[r²SCAN] HgZn3S2Se2 (Cm), +1.5% uniaxial strain along [100]: theoretical band gap E_g = 0.86 eV
[r²SCAN] MoW2Si6 (C222), +0.8% biaxial strain in the (100) plane: theoretical band gap E_g = 0.00 eV
[GGA-PBE] ordered Sc0.25Ga0.5Al0.25N (P-42m), at 12 GPa: theoretical band gap E_g = 2.90 eV
[HSE06@PBE] GeSi2O6 (C222), -2% biaxial strain in the (100) plane: theoretical band gap E_g = 6.45 eV
[LAK] LaTiO2S (P4/mmm): theoretical band gap E_g = 0.00 eV
[SCAN] TiAgSc2N4 (P-6m2): theoretical band gap E_g = 0.00 eV
[HSE06@PBE] ordered AlP0.8Sb0.2 (Imm2): theoretical band gap E_g = 1.24 eV
[HSE06] HgS (P63mc): theoretical band gap E_g = 0.37 eV; vs experiment: HgS (P3121): band gap 2.1 eV (red form)
[GGA-PBE] SnCd3HgPd3 (Pm), -2% biaxial strain in the (100) plane: theoretical band gap E_g = 0.00 eV
[GGA-PBEsol] ordered Na0.5Li0.5NbO3 (R3): theoretical band gap E_g = 3.12 eV
[GLLB-SC] Zr2HfS6, isolated sheet: theoretical band gap E_g = 2.25 eV
[GGA-PBE] CdAu2Ni4Li (Pmmm), on the lattice of LiPt4Au2Cd: theoretical band gap E_g = 0.00 eV
[GGA-PBE] PbSi5Ge6 (P-4m2): theoretical band gap E_g = 0.16 eV
[revPBE+D3(BJ)] BiLa2MgO6 (R-3), at 8 GPa: theoretical band gap E_g = 0.00 eV
[GGA-PBEsol] TiVCN (R3m), +1.2% uniaxial strain along [0001]: theoretical band gap E_g = 0.00 eV
[revTPSS] SnHfO4 (I4_1md), at 15 GPa: theoretical band gap E_g = 2.83 eV
[optB88-vdW] ordered W0.5Mo0.5S2 (Pmma), on the lattice of WMoSe4: theoretical band gap E_g = 0.48 eV; vs experiment: unstrained W0.5Mo0.5S2 (alloy, P63/mmc): band gap 1.4 eV (photoluminescence at ambient conditions)
[HSE06@PBE] Bi3SbTe6, isolated sheet, +0.8% biaxial strain in its plane: theoretical band gap E_g = 1.18 eV
[vdW-DF-cx] Zn5MgO6 (Cm): theoretical band gap E_g = 1.26 eV
[PBE0@PBE] silver nitrate (R3m): theoretical band gap E_g = 4.32 eV
[GGA-PBE] Hf2LaNaO6 (I-42m): theoretical band gap E_g = 4.20 eV
[GGA-PBEsol] tetragonal BTO, +2% biaxial strain in the (001) plane: theoretical band gap E_g = 1.77 eV; vs experiment: BaTiO3 (P4mm): band gap 3.3 eV (n-type)
[PBE0@PBE] ordered GaTe0.25Se0.75 (P3m1), -3% biaxial strain in the (0001) plane, other dimensions held: theoretical band gap E_g = 1.73 eV
[LDA] TaPbSe2 (P-6m2), -1% uniaxial strain along [11-20]: theoretical band gap E_g = 0.00 eV; vs experiment: unstrained TaPbSe2 (P-6m2): band gap 0 eV (a metal, no gap)
[PBE+D4] AlIn5P5As (P3m1): theoretical band gap E_g = 0.54 eV
[LDA] ordered Cd0.5Zn0.5S0.5Se0.5 (P3m1), -2.4% uniaxial strain along [0001]: theoretical band gap E_g = 0.67 eV; vs experiment: Cd0.5Zn0.5S0.5Se0.5 (wurtzite, P63mc): band gap 2.43 eV (film, 300 K, optical transmission)
[HSE06] V2STe2 (P-6m2), spins alternating (0001) planes: theoretical band gap E_g = 0.00 eV
[HSE06@PBE] ordered RbMg0.5Zn0.5F3 (P4/mmm): theoretical band gap E_g = 7.11 eV
[rev-vdW-DF2] Sc2Ge2Se5 (P-3m1): theoretical band gap E_g = 0.81 eV
[TASK] Ca2Mg4SbBi3 (P3m1), on the lattice of Ca2Mg4AsBi3: theoretical band gap E_g = 1.87 eV
[LAK] SnHfSi2O8 (I-4): theoretical band gap E_g = 4.12 eV
[WC] tantalum phosphide (P-6m2), at 2.5 GPa: theoretical band gap E_g = 0.00 eV; vs experiment: TaP (I41md) at ambient pressure: band gap 0 eV (metallic, no gap)